First-principles data

Experimentally, undoped VLaO4 (monoclinic monazite, P21/c) has a band gap of 3.4 eV (powder, 300 K, diffuse reflectance). When the neutral lanthanum vacancy in VLaO4 (I41/a, #88) (periodic cell with 48 atoms) is calculated with hybrid DFT (HSE06), the calculated largest spacing between adjacent energy levels near the Fermi level is 2.661 eV, the net magnetic moment of the simulation cell (spin only) is 3 μB and the largest on-site spin moment is 0.633 μB.
We ran DD-RSH-CAM on the neutral indium vacancy in AlInLi2Se4 (I-42m, #121) (periodic cell with 40 atoms) (remark: doubtful) and found that its calculated largest spacing between adjacent energy levels near the Fermi level is 1.660 eV.
When ordered Sc0.625Al0.375N (R-3m, #166) is calculated with hybrid DFT (HSE06), the calculated largest spacing between adjacent energy levels near the Fermi level is 1.506 eV and the calculated HOMO-LUMO energy gap ΔE_HL is 1.506 eV.
When a neutral arsenic interstitial in Al5Ga2As7 (Cm, #8) (periodic cell with 42 atoms) is calculated with hybrid DFT (HSE06), the calculated largest spacing between adjacent energy levels near the Fermi level is 1.159 eV, the calculated HOMO-LUMO energy gap ΔE_HL is 1.159 eV, the net magnetic moment of the simulation cell (spin only) is 1 μB and the largest on-site spin moment is 0.326 μB.